At the DFT-r2SCAN level, orthorhombic Rh2USi2 (Fmmm) shows an atomic volume of 16.4 Å³/atom. When Rh2USi2 (I4/mmm) is measured, the volume is 16.08 Å³/atom (diffraction).
According to rev-vdW-DF2, triclinic H2AlCl5 (P1) has an atomic volume of 22.7 Å³/atom.
According to r²SCAN+D3(BJ), triclinic AuSe2Br6 (P-1) (under 4 GPa) has an atomic volume of 26.1 Å³/atom.
At the DFT-PBEsol level, tetragonal Sn2LaCsO6 (P4/mmm) (uniaxial strain ∥ [001]: -0.5%) shows an atomic volume of 13.8 Å³/atom.
At the PET-MAD-S 1.6 (machine-learned potential) level, monoclinic ZrHfBa2Sb4 (P2/m) shows an atomic volume of 32.4 Å³/atom.
According to DFT-PBEsol, monoclinic Sn3Ge5Si6 (Cm) has an atomic volume of 23.5 Å³/atom.
According to PET-OMat-S (machine-learned potential), monoclinic Cu11Ir (C2/m) has an atomic volume of 12.1 Å³/atom.
According to DFT-r2SCAN, CaPb3 (Pm-3m) (-3% biaxial strain in the (001) plane) has an atomic volume of 29.2 Å³/atom. Measurements on unstrained CaPb3 (Pm-3m) find a volume of 29.25 Å³/atom (diffraction).